{"compound": "Pd6S", "space_group": "P-31c", "method": "r²SCAN+rVV10", "volume per atom [A^3/atom]": 15.1}
{"compound": "2H-gadolinium(II) iodide", "method": "r²SCAN+rVV10", "volume per atom [A^3/atom]": 36.4}
{"compound": "minium (trilead tetraoxide)", "method": "r²SCAN+rVV10", "volume per atom [A^3/atom]": 18.4, "measured": "volume 18.20 Å³/atom (293 K, diffraction)"}
{"compound": "KIn5Se8", "space_group": "C2/m", "method": "r²SCAN+rVV10", "volume per atom [A^3/atom]": 27.0}